KNa7B4O10 (P1)
functional: PBE
theoretical lowest direct band-gap energy E_dir: 3.682 eV

ZrS3 (P21/m), +2% biaxial strain in the (001) plane, other dimensions held
functional: HSE06@PBE
theoretical lowest direct band-gap energy E_dir: 2.285 eV
measured: unstrained ZrS3 (ZrSe3 type, P21/m): smallest direct gap = 2.57 eV (single crystal, E perpendicular to b, optical absorption)

ordered WS1.25Te0.75 (Pm)
functional: HSE06@PBE
theoretical lowest direct band-gap energy E_dir: 1.561 eV

ordered Cd0.25Zn0.75Te (Pm)
functional: HSE06@PBE
theoretical lowest direct band-gap energy E_dir: 1.890 eV

Sc2CF2 (P-3m1)
functional: HSE06
theoretical lowest direct band-gap energy E_dir: 2.365 eV

Bi2InSbS6 (R3m)
functional: LDA
theoretical lowest direct band-gap energy E_dir: 0.404 eV

InGaO3 (R32), +2.4% biaxial strain in the (0001) plane, other dimensions held
functional: GLLB-SC
theoretical lowest direct band-gap energy E_dir: 2.901 eV
measured: unstrained InGaO3 (β-Ga2O3 type, C2/m): band gap = 3.3 eV (approximate)

In4S5Se (C2), +0.5% uniaxial strain along [100]
functional: LDA
theoretical lowest direct band-gap energy E_dir: 0.315 eV

MgSn3Cd2O6 (P4mm), at 4.5 GPa
functional: HSE06@PBE
theoretical lowest direct band-gap energy E_dir: 1.498 eV

ordered Sn0.5Ge0.5O2 (Pmn2_1), uniaxially strained by +1.5% along [100]
functional: HSEsol
theoretical lowest direct band-gap energy E_dir: 2.278 eV

In2GaAlS6 (P-6m2), at 3 GPa
functional: HSE06@PBE
theoretical lowest direct band-gap energy E_dir: 1.304 eV

Mg2GeZn2O5 (R3m)
functional: PW91
theoretical lowest direct band-gap energy E_dir: 1.180 eV

GeSi9 (Cm)
functional: PBEsol
theoretical lowest direct band-gap energy E_dir: 0.816 eV

Y8O8STe3 (P4/mmm)
functional: PBEsol
theoretical lowest direct band-gap energy E_dir: 1.536 eV

MgSiP2 (Pna21), on the lattice of MgSiAs2
functional: HSE06@PBE
theoretical lowest direct band-gap energy E_dir: 2.678 eV
measured: unstrained MgSiP2 (chalcopyrite, I-42d): band gap = 2.34 eV (UV-vis-NIR transmittance)

Ba3ZrTi2O9 (P4/mmm)
functional: r²SCAN
theoretical lowest direct band-gap energy E_dir: 2.336 eV

Ba2SbVO6 (Fm-3m)
functional: PBE
theoretical lowest direct band-gap energy E_dir: 0.400 eV

w-boron nitride (P6_3mc), uniaxially strained by +1% along [0001]
functional: PBE
theoretical lowest direct band-gap energy E_dir: 8.131 eV
measured: BN (hexagonal (h-BN), P63/mmc): smallest direct gap = 6.4 eV (film, 300 K, photocurrent spectroscopy)

ScGaN2 (P4/mmm)
functional: HSE06
theoretical lowest direct band-gap energy E_dir: 1.518 eV

InGaAl2N4 (Cm), [010] axis strained by +2.4%, remaining dimensions unchanged
functional: LDA
theoretical lowest direct band-gap energy E_dir: 1.885 eV

Cs2PdI6 (I4/mmm), (001)-plane biaxial strain: +1%
functional: HSE06@PBE
theoretical lowest direct band-gap energy E_dir: 1.211 eV

cubic silicon nitride
functional: HSE06@PBE
theoretical lowest direct band-gap energy E_dir: 4.691 eV
measured: band gap = 4.8 eV (c (cubic))

CdGeO2 (Pnma)
functional: HSE06@PBE
theoretical lowest direct band-gap energy E_dir: 2.891 eV

ordered WSe1.75Te0.25 (Cm)
functional: HSE06@PBE
theoretical lowest direct band-gap energy E_dir: 1.554 eV